Compound & Symmetry & Case & Method & Remark & Result & experiment \\
\hline
orthorhombic lanthanum scandium oxide & Pnma, #62 & - & DFT-PBEsol & - & computed smallest valence-to-conduction band gap at the same k-point 3.923 eV & band gap 6.0 eV (onset of optical conductivity) \\
Li₂PdH₄ & I4/mmm, #139 & +3% biaxial strain parallel to (001) & DFT-PBE & - & computed VBM–CBM gap 1.38 eV & - \\
TaWCN & Pmm2 & - & MACE-MPA-0 (machine-learned potential) & - & volume per atom 10.6 Å^3/atom & - \\
scandium mononitride & P6₃/mmc, #194 & relaxed from P3̄m1 & DFT-PBE & - & density 4.224 g/cm³; ⟨dNN⟩ 2.265 Å; length of lattice vector a 3.134 Å; c 5.451 Å; d_min(Sc–any atom) 2.265 Å & ScN (NaCl type, Fm-3m): density 4.34 g/cm³ (298 K) \\
scandium thiophosphate & I4̄, #82 & - & DFT (LDA) & - & computed smallest valence-to-conduction band gap at the same k-point 1.507 eV & - \\
PbCd₄Te₅ & C2/m, #12 & - & DFT (LDA) & - & volume per atom 27.0 Å^3/atom & - \\
B₂NP & Cm, #8 & +0.75% biaxial strain parallel to (001) & DFT-PBEsol & - & electron effective mass 0.46 m₀ & - \\
Ge3SiO8 & C2 & -1.6% biaxial strain in the (010) plane & DFT-PBE & - & static relative permittivity 5.3 & - \\
Hf3TiO8 & P-4m2 & - & optB88-vdW & doubtful: it includes the strain energy of another functional's geometry & heat of formation -3.66 eV atom⁻¹ & - \\
NbMoCo6 & P-6m2 & -2.25% uniaxial strain along [0001], other dimensions held & DFT-PBE & doubtful & electronic DOS in a window of about ±0.2 eV centered on the Fermi energy 0.980 states/eV per atom; largest single-site spin moment (m_max) 0.148 Bohr magnetons & - \\
Dy₄La₃Fe₁₆ & I4̄2m, #121 & - & DFT-PBE & - & heat of formation 0.10 eV atom⁻¹ & - \\
SiGe₃ & Cmcm, #63 & - & PET-OMat-S (machine-learned potential) & - & heat of formation 0.01 eV atom⁻¹ & - \\
MoW3S2Se6 & Pm & - & GFN1-xTB (tight binding) & - & volume per atom 18.5 Å^3/atom & - \\
TaTiV₂O₈ & Cm, #8 & -3% biaxial strain parallel to (001) & DFT-PBEsol & - & length of lattice vector a 11.96 Å; b lattice parameter 3.675 Å; c 6.618 Å; density 5.480 g/cm³; ⟨dNN⟩ 1.843 Å; shortest center-to-vertex distance in the O coordination polyhedron 1.711 Å & - \\
Al4Nb3C6 & R-3m & - & DFT (LDA) & - & electronic DOS in a window of about ±0.4 eV centered on the Fermi energy 0.262 states/eV per atom & - \\
CaGaN & P4/nmm & -1.6% biaxial strain in the (001) plane & PET-OMAD-S (machine-learned potential) & - & strain energy 4.569 meV per atom; mean biaxial stress (tension positive) -3.022 GPa & - \\
Na2MnV3O8 & R3c & - & PBE+U & - & volume per atom 12.0 Å^3/atom & - \\
hafnium disulphide & - & 2D sheet & HSEsol & - & conduction band minimum below the vacuum level 4.94 eV & - \\
scandium(III) oxide & R3m, #160 & - & DFT-PBE & doubtful: it includes the strain energy of another functional's geometry & heat of formation -3.52 eV atom⁻¹ & Sc2O3 (cubic, Ia-3): formation enthalpy -1909 kJ/mol, or -3.957 eV/atom \\
vacancy-ordered double perovskite Rb2SnBr6 & Fm-3m & - & GLLB-SC & - & electron effective mass 0.41 m₀ & - \\
GaAlBi₂ & P3m1, #156 & -2.4% strain applied along the [0001] axis & rSCAN & doubtful: the k-mesh, or the interpolation on it, may be too coarse & electronic DOS in a window of about ±0.2 eV centered on the Fermi energy 0.029 states/eV per atom & - \\
CaMnF4 & I4/mcm & +2.4% biaxial strain in the (001) plane & DFT-PBE & without LO-TO splitting & highest-frequency Γ mode without LO–TO splitting 421 cm⁻¹ & - \\
CoZnTe₂ & P4̄m2, #115 & +3% biaxial strain parallel to (001) & BLYP & - & largest single-site spin moment (m_max) 1.839 Bohr magnetons & - \\
ScGe2SbS5 & P3m1 & +2% biaxial strain in the (0001) plane, other dimensions held & rev-vdW-DF2 & doubtful & reciprocal of the direction-averaged inverse hole effective mass 0.566 m₀ & - \\
Ga₄P₃N & Amm2, #38 & - & hybrid DFT (HSE06) & doubtful: the step to a band edge, which was taken from another method's bands, may not hold here & computed VBM–CBM gap 0.00 eV & - \\
silver(I) chloride & P6₃mc, #186 & - & DFT-PBEsol & doubtful & direction-averaged optical dielectric constant 4.190; long-wavelength refractive index n∞ averaged over polarisation directions 2.047 & AgCl (Fm-3m): electronic permittivity 3.9, refractive index 2 (infrared) \\
Nb3VC2 & P3m1 & - & MACE-MPA-0 (machine-learned potential) & without LO-TO splitting & highest-frequency Γ mode without LO–TO splitting 568 cm⁻¹ & - \\
HfTa₃C₂N₂ & P3m1, #156 & -2.4% strain applied along the [0001] axis & DFT-PBEsol & - & computed VBM–CBM gap 0.00 eV & - \\
Y₂Mn₂O₇ & Fd3̄m, #227 & - & r²SCAN+rVV10 & - & magnetization M 0.55 Bohr magnetons per atom & saturation moment per atom 0.4818 μB (powder, 5 K, magnetization versus field) \\
Ba₂Hf₂N₃H₃ & P4̄m2, #115 & - & DFT-PBE & - & electron effective mass 0.39 m₀ & - \\
Sb₂RuFeO₆ & C2/m, #12 & pressure: 10 GPa & DFT-PBE & doubtful & magnetization M 0.31 Bohr magnetons per atom & - \\
MnPtGe & P4₂/mmc, #131 & - & MACE-MPA-0 (machine-learned potential) & - & volume per atom 18.1 Å^3/atom & - \\